First-principles data

PET-MAD-S 1.6 (machine-learned potential) gives TiNbCGe (space group R3m) (remark: without LO-TO splitting) an ω_max(Γ) of 628 cm-1.
PBEsol gives Sc4InAlN6 (space group Cm) a ΔEf of -1.5 eV atom⁻¹.
revPBE+D3(BJ) predicts that InAlO3 (space group R32) (+1% biaxial strain in the (0001) plane) (remark: doubtful) has a harmonic mean of the directional hole effective masses of 1.875 m_0.
MACE-MPA-0 (machine-learned potential) gives Pb2TiSnO6 (space group I4mm) (biaxially strained by -1.5% in the (001) plane) (remark: doubtful: it relaxed to a cell whose proportions differ from the given one's by over 8%) an energy difference ΔE with respect to the unstrained lattice of -8.363 meV atom⁻¹ and an avg. in-plane stress (+ = tension) of 4.242 GPa.
PBEsol gives Au2AgBi (space group P-6m2) a ΔEf of 0.1 eV atom⁻¹.
PBEsol predicts that Ba3ZrTi2O9 (space group P4mm) has a theoretical lowest direct bandgap of 2.013 eV.
SevenNet-l3i5 (machine-learned potential) predicts that MgRhP2 (space group R3m) has a ΔEf of -0.2 eV atom⁻¹.
r2SCAN gives wurtzite gallium antimonide (space group P63mc) (under uniaxial strain of +2.4% in the [11-20] direction) (remark: without LO-TO splitting) an ω_max(Γ) of 224 cm-1. In experiments on GaSb (F-43m), the highest zone-centre phonon is 226 cm⁻¹ (by Raman scattering, on a bulk sample).
GLLB-SC gives Ca3AsPO8 (space group R3m) (under uniaxial strain of +3% in the [11-20] direction) a conduction-band effective mass of 0.61 m_0.
r2SCAN gives FeCo3 (space group C2/m) (remark: doubtful: it includes the strain energy of another functional's geometry) a ΔEf of 0.0 eV atom⁻¹.
PBE predicts that AgCuS2 (space group P21/c) (biaxially strained by +0.75% in the (001) plane) has a length of lattice vector a of 5.640 Å, a unit cell dimension b of 4.769 Å, a c of 6.048 Å, a density ρ of 4.925 g/cc, a nearest-neighbor distance averaged over all atoms of 2.320 Å and a minimum distance from S to its nearest neighbors of 2.274 Å.
r2SCAN gives Mg2ZnO3 (space group P3m1) ((0001) biaxial strain, ε∥ = -2.4%, ε⊥ = 0) a theoretical lowest direct bandgap of 2.635 eV.
HSE03 gives SrCaTi2O6 (space group Cmmm) (+1% biaxial strain in the (001) plane) a theoretical bandgap of 3.1 eV.
PBE gives a sheet of In3GaSe4 (remark: doubtful) an IP of 6.0 eV.
PW91 gives CsCl-type RuSi (space group Pm-3m) a volume of 13 Å^3/atom.
PBEsol gives c-zirconium oxide a theoretical lowest direct bandgap of 3.753 eV. As measured, ZrO2 (monoclinic, P21/c) has a smallest direct gap of 5.3 eV (electron energy loss spectroscopy).
LDA predicts that Cs2Ge2Cl3Br3 (space group Cm) (remark: doubtful: the gap is so narrow that the bands may be inverted) has a conduction-band effective mass of 0.08 m_0.
PBEsol gives TaNbO4 (space group Cmmm) (at 10 GPa) a DOS near EF (about ±0.2 eV) of 0.452 states/eV per atom.
WC predicts that BiSbN2Cl2 (space group Cmmm) (at a pressure of 1.5 GPa) has a theoretical bandgap of 0.0 eV.
PBE+D3(BJ) gives Ga2SeS (space group P-6m2) (P-6m2 site ordering, fraction of unlike pairs = 0%) a volume of 23 Å^3/atom.
GW (G0W0@LDA) predicts that ZrOTe (space group F-43m) has a theoretical lowest direct bandgap of 1.137 eV.
HSE06 gives lonsdaleite (carbon) a theoretical bandgap of 4.5 eV. Experiment gives C (diamond, Fd-3m) a band gap of 5.48 eV (0 K).
HSE06 predicts that CsLiTaNbO6 (space group R3m) has a theoretical bandgap of 4.2 eV.
r²SCAN+D3(BJ) gives Ga2AlN3 (space group P3m1) (under uniaxial strain of +3% in the [11-20] direction) a volume of 11 Å^3/atom.